First-principles data

[r2SCAN meta-GGA] double perovskite LiLa2RuO6: max. atomic moment = 1.55 μB, saturation magnetization = 0.00 T, energetic preference for ferromagnetism over the lowest-lying alternative ordering = -18 meV per magnetic atom; vs observed: ordered moment = 2.2 μB (for Ru, give or take 0.2, by neutron diffraction)
[r²SCAN+rVV10] Pa3USb5 (#193): max. atomic moment = 2.61 μB, saturation magnetization = 0.36 T, absolute DOS spin polarization at EF = 90 %, energetic preference for ferromagnetism over the lowest-lying alternative ordering = 19 meV per magnetic atom
[r²SCAN+U] FeHPO3 (#31): max. atomic moment = 3.39 μB, saturation magnetization = 0.00 T, energetic preference for ferromagnetism over the lowest-lying alternative ordering = -8.3 meV per magnetic atom
[r²SCAN+U] AgFe2OF5 (#51): max. atomic moment = 3.78 μB, saturation magnetization = 0.00 T, energetic preference for ferromagnetism over the lowest-lying alternative ordering = -253.7 meV per magnetic atom